Computed values

## geversite (PtSb₂)
r2SCAN+D3 results
V/N: 23 Å3/atom
lab value: volume = 22.28 Å³/atom (diffraction)

## A15 Nb3Pb (Pm-3n)
DFT (PBEsol) results
V/N: 19 Å3/atom
lab value: volume = 18.30 Å³/atom (diffraction)

## rock-salt TmAs
optB88-vdW results
V/N: 23 Å3/atom
lab value: volume = 23.28 Å³/atom (diffraction)

## downeyite (SeO₂)
DFT-LDA results
V/N: 14 Å3/atom
lab value: volume = 14.65 Å³/atom (173 K, diffraction)

## rock-salt MgS
vdW-DF-cx results
V/N: 18 Å3/atom
lab value: volume = 17.61 Å³/atom (diffraction)

## monoclinic Bi₂Hg₃S₂Cl₈ (No. 12)
MS2 results
V/N: 27 Å3/atom
lab value: volume = 26.40 Å³/atom (293 K, diffraction)

## cubic ZnCo₂O₄ (No. 227)
MS2 results
V/N: 9 Å3/atom

## cubic Laves phase GdAl₂
HSE06 hybrid DFT results
V/N: 21 Å3/atom

## strontianite (SrCO₃)
LAK results
V/N: 13 Å3/atom
lab value: volume = 12.84 Å³/atom (diffraction)

## zinc-blende CuF
AM05 results
V/N: 14 Å3/atom

## monoclinic Pt₅Se₄ (No. 14)
RPBE results
V/N: 20 Å3/atom
lab value: volume = 18.35 Å³/atom (diffraction)

## orthorhombic V₂C
r2SCAN+D4 results
V/N: 11 Å3/atom
lab value: volume = 10.99 Å³/atom (diffraction)

## tetragonal Na₂ZnGe₂Se₆ (No. 140)
BLYP results
V/N: 30 Å3/atom
lab value: volume = 25.62 Å³/atom (293 K, diffraction)

## alpha-MnMoO4 (C2/m)
revTPSS results
V/N: 14 Å3/atom
lab value: volume = 14.23 Å³/atom (diffraction)

## hexagonal ScOs₂ (No. 194)
HSE06 hybrid DFT results
V/N: 16 Å3/atom

## ZnSb2O6 (P42/mnm)
HSE06 hybrid DFT results
V/N: 11 Å3/atom
lab value: volume = 11.19 Å³/atom (diffraction)

## hexagonal YGa₂ (No. 191)
DFT (PBEsol) results
V/N: 20 Å3/atom
lab value: volume = 21.05 Å³/atom (diffraction)

## Na2In2SiS6 (Cc)
vdW-DF2 results
V/N: 27 Å3/atom
lab value: volume = 24.43 Å³/atom (293 K, diffraction)

## rock-salt PbTe (Fm-3m)
HSE06 hybrid DFT results
V/N: 35 Å3/atom
lab value: volume = 33.90 Å³/atom (diffraction)

## B2 ScPd
vdW-DF-cx results
V/N: 17 Å3/atom
lab value: volume = 17.69 Å³/atom (diffraction)

## delta′-LiAl3 (Pm-3m)
BEEF-vdW results
V/N: 16 Å3/atom

## tetragonal Tl₂Ba₂CaCu₂O₈ (No. 139)
revPBE results
V/N: 16 Å3/atom
lab value: volume = 14.52 Å³/atom (diffraction)

## stibnite (Sb₂S₃)
HSE06 hybrid DFT results
V/N: 26 Å3/atom
lab value: volume = 24.36 Å³/atom (diffraction)

## monoclinic OsGe₂ (No. 12)
PET-OMATPES (a learned potential that was trained on r2SCAN), at its own relaxed structure and not DFT's results
V/N: 16 Å3/atom